Compound  Space group  System  Functional  Result  measured
tetragonal lutetium oxysulfate  I-42m  -  DFT-PBE  mass per unit volume 7.10 g/cm³; E_compound − E_competing phases 69 meV per atom; cohesion energy 5.91 eV per atom  -
tetragonal CaInAlTe4  P4/nbm  -  r2SCAN+rVV10  E_form -0.9 eV per atom  -
Cu2Te  Fm-3m  -  HSE06+D3  magnetization M 0.0 μB per atom  -
CdCl2  Pnnm  -  hybrid DFT (HSE06)  computed VBM–CBM gap 4.1 eV  CdCl2 (phase not stated): band gap 6.7 eV (35 K, approximate, onset of interband transition above exciton peak, reflectance)
hexagonal CsTa3Se6  P-62m  (0001) facet  DFT-PBE  E_vac − E_F 1.9 eV  -
trigonal Mo2N3  P-3m1  -  r2SCAN+rVV10  E_form -0.4 eV per atom  -
rhombohedral lithium nitrate  R-3c  -  rev-vdW-DF2  E_form -1.1 eV per atom  formation enthalpy -482.9 kJ/mol (298.15 K, National Bureau of Standards evaluation of thermochemical measurements)
α-gallium oxide  R-3c  (0001) facet  DFT (r2SCAN)  ionization potential (IP) 7.0 eV  -
orthorhombic NiRhBi6  Pmc21  -  DFT (r2SCAN)  mass per unit volume 10.57 g/cm³; E_compound − E_competing phases 38 meV per atom; cohesion energy 3.02 eV per atom; total density of states (TDOS) at E_F 0.38 per eV per atom  -
tetragonal Dy5Tl3  I4/mcm  non-spin-polarized  DFT (r2SCAN)  mass per unit volume 10.61 g/cm³; total density of states (TDOS) at E_F 0.733 per eV per atom  -
LiLa2Rh2  Immm  -  DFT (r2SCAN)  computed VBM–CBM gap 0.0 eV  -
alpha-thorium tetrachloride  -  H interstitial defect  r2SCAN+rVV10, against HSE06's band edges  donor level of interstitial hydrogen below the conduction-band minimum 1.98 eV; acceptor charge transition level referenced to the VBM 3.41 eV; ionization energy of the deepest defect level, measured from the nearer band edge 1.98 eV  -
monoclinic potassium tetraiodozincate  P21/m  -  hybrid DFT (HSE06)  computed smallest direct band-gap energy E_g,dir 4.19 eV  -
tetragonal Cs2Zn3S4  P42/mcm  -  DFT (r2SCAN)  E_form -1.1 eV per atom  -
ThUPt3Au  P-4m2  -  DFT (r2SCAN)  volume 21 Å3/atom  -
SnSe with 10^18.5 thallium dopant atoms per cubic centimetre, synthesized at 360 °C with the anion share set to 1  -  -  VASP (PBEsol with hybrid band edges)  log₁₀ of the hole density in cm⁻³ 18.61; log10 of the number of compensating elementary charges per cm³ 12.1; decimal logarithm of the solubility in atoms per cubic centimetre 20.16; chemical potential excess over saturation -0.453 eV  -
orthorhombic Cs2PtAs2  Cmcm  -  r2SCAN+rVV10  E_form -0.7 eV per atom  -
copper  -  (331) facet  DFT (r2SCAN)  E_vac − E_F 4.5 eV  Cu (Fm-3m): work function 4.5 eV (approximate value)
tetragonal Th3Au  P4/mmm  -  DFT (r2SCAN)  E_form -0.3 eV per atom  -
Heusler LiIrGa2  -  (110) facet  DFT-PBE  E_vac − E_F 4.3 eV  -
rhombohedral Sr2HgBr6  R-3  -  rev-vdW-DF2  mass per unit volume 4.65 g/cm³; E_compound − E_competing phases 61 meV per atom  -
tetragonal PaIr3B2  P4/mmm  -  DFT (r2SCAN)  E_form -0.3 eV per atom  -
cubic strontium scandate  Fd-3m  -  DFT (r2SCAN)  magnetization M 0.0 μB per atom  -
cubic polonium dioxide  Fm-3m  Bi replacing Po  r2SCAN, against HSE06's band edges  ionization energy of the deepest defect level, measured from the nearer band edge 0.59 eV; donor level below the CBM 1.99 eV; dopant acceptor level above the valence band maximum 0.59 eV  -